Calculated properties

1. CaPb2Ta2 in P4/nmm, no. 129: MACE-MPA-0 (machine-learned potential) volume 25.0 Å³ per atom
2. Cd5SeTe4 in I4/mmm, no. 139, under an applied pressure of 4 GPa: LDA volume 24.3 Å³ per atom
3. CsS3Ta in P63mc, no. 186, +1% biaxial strain parallel to (0001): PBEsol volume 27.5 Å³ per atom
4. InGaZnO4 in R3m, +1.6% biaxial strain in the (0001) plane: PBE volume 12.4 Å³ per atom
5. CuPt-ordered AlAs2Ga: r2SCAN+D4 volume 22.6 Å³ per atom
6. Cd4SSe2Te in Pm, no. 6, +2.25% biaxial strain parallel to (010): Stillinger-Weber (force field) volume 29.2 Å³ per atom
7. Li2NbO6Sb in R3, no. 146: optB88-vdW volume 11.4 Å³ per atom
8. Co2NiRuSi8 in C2/m, no. 12, -2% biaxial strain parallel to (100): PET-OMat-S (machine-learned potential) volume 13.4 Å³ per atom
9. InGaN2 in R-3m: PBE volume 11.4 Å³ per atom
10. Ge2S5SiSr in Cm, no. 8: PET-OMat-S (machine-learned potential) volume 22.9 Å³ per atom
11. AuAg in Fd-3m: EAM (force field) volume 16.8 Å³ per atom
12. Mo4STe7 in P3m1, no. 156, -2.4% biaxial strain parallel to (0001): rev-vdW-DF2 volume 23.4 Å³ per atom
13. WTiO4 in Cmmm, +2% uniaxial strain along [010]: PET-MAD-S 1.6 (machine-learned potential) volume 10.9 Å³ per atom
14. Ga2Th in I41/amd, no. 141, +1.6% biaxial strain parallel to (001): AM05 volume 22.0 Å³ per atom [experiment: unstrained Ga2Th (I41/amd): volume 21.95 Å³/atom (diffraction)]
15. GePd2Si in P4/mmm, no. 123, under an applied pressure of 8 GPa: revTPSS volume 13.9 Å³ per atom
16. Li2O6TiW in R3, no. 146, uniaxially strained by -0.75% along [0001]: PBE volume 10.3 Å³ per atom